[rev-vdW-DF2] Zr3Hf5C8 (P3m1), neutral Zr vacancy (VZr) (site 2 of 3), 48-atom cell, chemical potentials of the pure elements (remark: doubtful: it includes the strain energy of another functional's geometry): E_f = 8.3 eV
[HLE16] MnNaSi2O6 (C2/c), neutral O vacancy (VO) (site 1 of 3), cell size N_atoms = 40: net μ_spin per cell = 18 μ_B, highest spin magnetic moment among all atomic sites = 4.574 μ_B
[rMS-RPBEl] GaZn2Au, (110) film, thickness of about 7 Å, with substitution of the outermost Au by Hf: near-Fermi-level density of states (DOS, window half-width ≈ 0.2 eV) = 0.505 states/eV per atom
[r²SCAN+rVV10] Mg9Si5 (P63/m), Zn at the Mg position (ZnMg) (4-fold site), 1 in every 18 substituted: substitution energy = 0.3 eV
[HSE06] Fe3N2 (Pnma), (0 0 1) surface plane, thickness t = 11.0 Å: near-Fermi-level density of states (DOS, window half-width ≈ 0.2 eV) = 0.082 states/eV per atom, spin polarization near the Fermi level = -60.42 %, highest spin magnetic moment among all atomic sites = 3.601 μ_B
[PBEsol] Au3Mg4As (R-3m), (10-10) surface plane, thickness t = 6.7 Å (remark: doubtful): near-Fermi-level density of states (DOS, window half-width ≈ 0.2 eV) = 0.275 states/eV per atom
[PBEsol] Ga3InSb4 (Pm), neutral Sb vacancy (VSb) (site 1 of 4), cell size N_atoms = 32: calculated maximum gap around the Fermi energy = 0.253 eV, calculated energy of the lowest unoccupied state relative to the highest occupied state = 0.000 eV; vs expt.: undoped Ga0.75In0.25Sb (alloy, F-43m): band gap = 0.5 eV (polycrystal, 300 K, electrical and optical)
[PBEsol] Al3InSc4N8 (R3m): calculated maximum gap around the Fermi energy = 0.335 eV, calculated energy of the lowest unoccupied state relative to the highest occupied state = 0.335 eV
[r2SCAN] Y4CS3 (I4/mmm), (100) surface, 10.8 Å film: near-Fermi-level density of states (DOS, window half-width ≈ 0.2 eV) = 0.291 states/eV per atom
[MEAM (force field)] Co3V (R-3m), (0001) surface plane, thickness t = 13.9 Å: surface energy = 2.1 J m-2
[PET-OMat-S+D3(BJ) (machine-learned potential)] SnTiHfS6 (R3), sheet, 1 monolayer: ΔEf = -1.1 eV per atom
[PBEsol] Pt5Pd4 (Immm), (001) surface, 11.7 Å film: calculated band gap = 0.0 eV
[r2SCAN] IrGe2 (Fm-3m), neutral Ge vacancy (VGe), cell size N_atoms = 24: mean outward NN displacement Δr around the defect = 0.103 Å, largest displacement magnitude among host-lattice atoms = 0.103 Å
[r²SCAN+rVV10] Mg2CdN2 (I4/mmm), (110) surface, 4.4 Å film: calculated direct gap Eg,dir = 0.869 eV
[HSE06] UNi4Zn (F-43m), neutral Zn vacancy, 24-atom cell: near-Fermi-level density of states (DOS, window half-width ≈ 0.4 eV) = 0.746 states/eV per atom
[HSE06] PdRb2H4 (P42/mnm): length of lattice vector a = 5.891 Å, c = 8.674 Å, density = 3.104 g/cm³, mean nearest-neighbour distance = 2.031 Å, minimum distance between any two atoms = 1.646 Å; vs expt.: a = 5.827, c = 8.495 Å